First-principles data

PET-MAD-S 1.6 (machine-learned potential) predicts that CsK2At3 in P-3m1, no. 164 has a volume per atom of 54.2 A^3/atom.
PBEsol predicts that CaTe (calcium monotelluride) in P63/mmc, no. 194 (at 1.5 GPa, starting from the NiAs-type structure) has a volume per atom of 30.6 A^3/atom. Measurements on CaTe (Fm-3m) at ambient pressure find a volume of 31.93 Å³/atom (diffraction).
LDA (VWN) predicts that CaPd2Sn in R-3m, no. 166 (uniaxial strain ε = +3% along [1-100]) has an electronic density of states near the Fermi level (within about 0.2 eV) of 0.505 states/eV per atom and a Fermi velocity averaged over the Fermi surface of 7.024 10⁵ m/s.
PBEsol gives RbCaAuS2 in Cmme a min. optical phonon freq. at Γ (imag. as negative) of -34.62 cm⁻¹, a one-third of the trace of the high-frequency dielectric tensor of 4.447 and a static refractive index n(0) averaged over directions of 2.109.
HSE06+D3(BJ) predicts that Ti3S2Se4 in P-3m1, no. 164 has an electronic density of states near the Fermi level (within about 0.2 eV) of 0.158 states/eV per atom, an arithmetic mean of the Voigt and Reuss shear moduli of 37.80 GPa, a Young's modulus E in the Hill approximation of 89.69 GPa, a single-crystal elastic constant C11 of 143.2 GPa, a single-crystal elastic constant C12 of 28.48 GPa and a single-crystal elastic constant C13 of 13.50 GPa.
HSEsol predicts that CsHS (cesium bisulfide) in P21/m, no. 11 has a calculated lowest direct band-gap energy E_dir of 4.209 eV.
r²SCAN+D3(BJ) predicts that Ag5Sn in P-62m, no. 189 (biaxially strained by +1% in the (0001) plane) has an electronic density of states near the Fermi level (within about 0.2 eV) of 0.310 states/eV per atom and a mean biaxial stress (tension positive) of 1.742 GPa.
r2SCAN gives Tl3OI in Pm-3m, no. 221 a ΔHf of -0.52 eV atom⁻¹.
PBEsol predicts that FrCs4HBr4 in I4/m, no. 87 has a B0 of 11 GPa.
PBEsol+SOC predicts that PrMn2Si2 in I4/mmm, no. 139 has a total magnetic moment per atom of 1.00 Bohr magnetons per atom.
r2SCAN predicts that ScGaAl2N4 in Pmm2 (-1% biaxial strain in the (001) plane) (remark: without LO-TO splitting) has a maximum zone-center phonon frequency (no LO-TO splitting) of 721 cm⁻¹.
r2SCAN predicts that Li2Mg2AlGaO6 in C2, no. 5 has a volume per atom of 8.6 A^3/atom.
r²SCAN+rVV10 gives InGeCrF6 in P3, no. 143 (uniaxial strain ε = -1.5% along [11-20]) (remark: doubtful) a total magnetic moment per atom of 0.33 Bohr magnetons per atom.
r2SCAN predicts that Hf2BC in Amm2, no. 38 has a calculated band gap of 0.00 eV.
SG4 predicts that Rh2Cu3 in R-3m, no. 166 has an electronic density of states near the Fermi level (within about 0.2 eV) of 0.848 states/eV per atom.
r2SCAN predicts that Li5BiF8 in C2/m has an average nearest-neighbor distance at the 6-coordinate Li site of 2.218 Å.